Simulation summary

Calculations on YSeO [Cmce] with r²SCAN yield a volume of 18.0 A^3/atom.
With M06-HF, we obtain for Li₂LaRhO₄ [P2/m] a calculated VBM–CBM gap of 10.95 eV.
Calculations on chalcopyrite ZnSiN₂ ((110) in-plane biaxial strain of -1%) with HISS (remark: without LO-TO splitting) yield an ω_max(Γ) of 946 cm^-1.
With DFT-LDA, we obtain for Sn₂Ge₂SeS₂Te [Pm] an electron band mass of 0.48 m_e.
With PET-OMat-S (machine-learned potential), we obtain for Nb₆MoW₂Pt₃ [Immm] a formation enthalpy of -0.16 eV/atom.
With r2SCAN+rVV10, we obtain for GeAs₂Te₄ [R3̄m] (uniaxial strain ∥ [11̄00]: -1.2%) a min. optical phonon freq. at Γ (imag. as negative) of -65.87 cm^-1.
With DFT-LDA, we obtain for PbSi₃C₃Sn [Pm] ((001) in-plane biaxial strain of +1%) a volume of 15.1 A^3/atom.
With r²SCAN, we obtain for CsPbGaCl₆ [P312] a volume of 35.4 A^3/atom.
With GGA-PBEsol, we obtain for LaRh₂SiAs [I4mm] a volume of 17.5 A^3/atom.
Calculations on CdHg2STe2 [C222] with HSE yield an electronic density of states near the Fermi level (within about 0.2 eV) of 0.014 states/eV per atom.
With HSE, we obtain for elpasolite Cs₂NaLuBr₆ a formation enthalpy of -2.04 eV/atom.
With r2SCAN+rVV10, we obtain for Sc2ZrInN [P4/mmm] a volume of 17.7 A^3/atom.
With GGA-PBEsol, we obtain for CaLaCu [Cmcm] a volume of 29.2 A^3/atom.
With rVV10, we obtain for PdTeO₃ [P2₁/m] ((001) in-plane biaxial strain of -1%) a volume of 15.5 A^3/atom.
Calculations on K2Na2ZrS3Se [Cm] with GGA-PBEsol yield a formation enthalpy of -1.29 eV/atom.
With r²SCAN, we obtain for Be2Cd3STe4 [R3m] (remark: without LO-TO splitting) an ω_max(Γ) of 513 cm^-1.
With Hartree-Fock, we obtain for Ag2CO3 [P21/m] (+0.75% biaxial strain in the (010) plane) a calculated minimum direct band gap of 11.02 eV.
With optB88-vdW, we obtain for Zr₂MoC [P6̄m2] an electronic density of states near the Fermi level (within about 0.2 eV) of 1.018 states/eV per atom.
Calculations on NbPd₆Sb [P4/mmm] with r²SCAN yield a formation enthalpy of -0.38 eV/atom.
With GLLB-SC, we obtain for GaAl₂N₃ [Immm] ((010) in-plane biaxial strain of -1.5%) a calculated minimum direct band gap of 5.276 eV. In the lab, GaAl2N3 (alloy, P63mc) shows a band gap of 4.87 eV (film, optical transmittance and reflectance).
With DFT-LDA, we obtain for PdIn2 [R-3m] (on the lattice of AgIn2) an electronic density of states near the Fermi level (within about 0.2 eV) of 0.430 states/eV per atom and an average electron speed at the Fermi level of 8.508 10⁵ m/s.
With r²SCAN, we obtain for IrRe3 [Pm-3m] an electronic density of states near the Fermi level (within about 0.2 eV) of 0.705 states/eV per atom, an average electron speed at the Fermi level of 5.797 10⁵ m/s, an intraband plasma frequency ω_p (isotropic average) of 7.903 eV and a (ρλ)_avg over directions of 5.879 10⁻¹⁶ Ω m².
With HSE12s+SOC, we obtain for VGe2 [I4/mmm] a calculated VBM–CBM gap of 0.00 eV.
Calculations on Ta5Pt3 [Cmmm] with r²SCAN yield an electronic density of states near the Fermi level (within about 0.2 eV) of 0.701 states/eV per atom.